Compound; Symmetry; System; Method; Remark; Result; expt.
ScHf4Ti; Amm2; -; DFT-PBEsol; -; average volume per atom 20.9 Å³ per atom; -
rhombohedral SnSb2Te4; R-3m; -0.5% uniaxial strain along [1-100]; rVV10; -; average volume per atom 34.0 Å³ per atom; unstrained SnSb2Te4 (R-3m): volume = 31.94 Å³/atom (diffraction)
Rb2Ba2BiSb; P-4m2; -; DFT-PBEsol; -; average electron effective mass 0.20 m_0; -
monoclinic SrZrAs2O8; C2/m; -; BLYP; -; average volume per atom 16.3 Å³ per atom; -
AlZr3; P63/mmc; -; DFT-HSE06; -; formation energy from the elements -0.30 eV/atom; -
wolframite-type gallium orthotantalate; -; -; DFT (LDA); -; theoretical minimum direct band gap 3.652 eV; -
hexagonal LiZnP (lithium zinc phosphide); P63mc; -; DFT-PBEsol; -; lowest optical phonon frequency at Γ (imaginary shown as negative) 117.0 cm-1; -
rhombohedral Al4PAsSb2; R3m; -; SOGGA11; -; average volume per atom 25.3 Å³ per atom; -
monoclinic Mg2Nb2IBr7; Cm; -; HSE06+D3(BJ); -; formation energy from the elements -1.26 eV/atom; -
trigonal TiTaAlC; P-3m1; -; DFT-PBEsol; -; formation energy from the elements -0.68 eV/atom; -
orthorhombic Ta3HfC4; Pmmm; on the lattice of Ta3TiC4; DFT (LDA); -; N(E) within ~0.2 eV of E_F 0.303 states/eV per atom; -
monoclinic Sc2CuAgSn2S6; Cm; +1% uniaxial strain along [100]; PET-OMAD-S (machine-learned potential); -; average volume per atom 20.4 Å³ per atom; -
WRu3Si4; R3; -; mBEEF; -; N(E) within ~0.2 eV of E_F 0.531 states/eV per atom; -
trigonal AgSnGaF6; P3; +1.5% biaxial strain in the (0001) plane; DFT-PBEsol; -; static ε_r 18.2; -
orthorhombic SnSi4C2Ge3; Imm2; -; DFT-r2SCAN; without LO-TO splitting; top zone-centre optical mode 716 cm-1; -
orthorhombic Sr2Y2LiAgSe6; Amm2; -; DFT-PBEsol; without LO-TO splitting; top zone-centre optical mode 399 cm-1; -